monoclinic GaCl2I in #12, at 4.5 GPa by LDA → calculated smallest direct gap 2.896 eV
hexagonal molybdenum ditelluride (MoTe2) in #187, (0001) biaxial strain, ε = +2% by mBJ → calculated smallest direct gap 0.934 eV [expt.: MoTe2 (P63/mmc): smallest direct gap = 1.06 eV (roughly, as the A exciton's energy, at an unstated temperature, by spectroscopic ellipsometry, on exfoliated multilayer flakes)]
monoclinic tritin tetroxide (Sn3O4) in #14, (100) biaxial strain, ε = +1.2% by HSE → calculated smallest direct gap 2.875 eV
tetragonal K2Na2OSe in #99, (100) biaxial strain, ε = -1.6% by HSE → calculated smallest direct gap 2.899 eV
orthorhombic YAgSSe in #35, +2.25% [010] uniaxial strain by GGA-PBEsol → calculated smallest direct gap 0.845 eV
rhombohedral NaLuO2 in #160 by r²SCAN → calculated smallest direct gap 4.147 eV
rhombohedral CsO3Cl in #160, fixed CsO3Br cell by TASK → calculated smallest direct gap 6.874 eV
rhombohedral B4PAs2Sb in #160, (11-20) biaxial strain, ε = -0.5% by LDA → calculated smallest direct gap 1.706 eV